Simulation summary

Within PBEsol, a neutral Se antisite on the S site (site 1 of 4) in Cd$_2$SSe [No. 160] (48 atoms per supercell, pure elements as reference) is found to have a formation enthalpy of 0.13 eV. Within PET-OMat-S (machine-learned potential), MgTiNi$_2$Sb$_2$ [No. 122] is found to have a Voigt–Reuss–Hill shear modulus of 59.11 GPa, a Hill-averaged Young's modulus of 149.2 GPa, a C$_{11}$ of 181.6 GPa, a C$_{12}$ of 66.82 GPa, a C$_{13}$ of 65.36 GPa and a C$_{33}$ of 180.5 GPa. Within MS-PBEl, Os$_3$O$_6$Br$_5$Cl [No. 42] (remark: doubtful: the average over energy may be far from the value at the Fermi level itself, and can even change the other way) is found to have a N(E) within ~0.4 eV of E$_F$ of 0.663 states/eV per atom. Within PBEsol, the (110) facet of La$_2$AuGe [No. 123] (thickness t = 7.7 Å) is found to have a workfunction of 3.42 eV. Within r2SCAN+SOC, a neutral Bi vacancy in Pt2BiSb [P-6m2] (32-atom cell) is found to have a N(E) within ~0.4 eV of E$_F$ of 0.494 states/eV per atom. Na3AsS4 [Pmn21] was studied in TPSS, where its median energy of optical transitions equals 6.724 eV. The (100) facet of InAl$_5$As$_6$ [No. 5] (thickness t = 12.2 Å) was studied in HSE06, where its electron affinity (EA) equals 4.05 eV. The (110) facet of PdAu$_2$Sn$_4$ [No. 12] (thickness t = 3.9 Å) was studied in r2SCAN+D3(BJ)-ATM (remark: doubtful), where its N(E) within ~0.2 eV of E$_F$ equals 0.503 states/eV per atom. Within r2SCAN, the (110) surface of NaRaIrH6 [F-43m] (11.2 Å film) is found to have an electron affinity (EA) of 1.09 eV. Within r2SCAN+SOC, the (11-20) surface of Au2SbTe [R-3m] (6.1 Å film) is found to have a workfunction of 4.49 eV. Within r2SCAN+D3(BJ), RhSe$_2$O$_8$ [No. 12] (remark: doubtful: it includes the strain energy of another functional's geometry) is found to have a ΔE$_f$ of -0.53 eV per atom. Within DSH, RbCsTeCl4Br2 [I-4m2] is found to have a calculated VBM–CBM gap of 4.40 eV. Within PET-OMat-S (machine-learned potential), WPt$_3$Cu$_2$ [No. 123] is found to have a ΔE$_f$ of -0.22 eV per atom. RbSn$_2$Br$_5$ [No. 140] was studied in optB88-vdW, where its calculated VBM–CBM gap equals 2.36 eV. Experimentally, RbSn2Br5 (I4/mcm) has an optical gap of 3.2 eV (powder, optical spectroscopy). A Be atom occupying a Ge lattice site in Zr$_3$GeO$_8$ [No. 121] (site fraction 1/4) was studied in PBEsol, where its calculated width of the largest electronic gap close to E$_F$ equals 3.282 eV and its calculated energy of the lowest unoccupied state relative to the highest occupied state equals 0.069 eV. Substitutional Ga (14-fold site) in beta-W (site fraction 1/32) was studied in PBEsol, where its lattice parameter along the a axis equals 5.028 Å, its mean dopant–neighbour distance over the 14 closest atoms equals 2.920 Å and its ΔV/V (per-atom volumes) equals -0.254 %.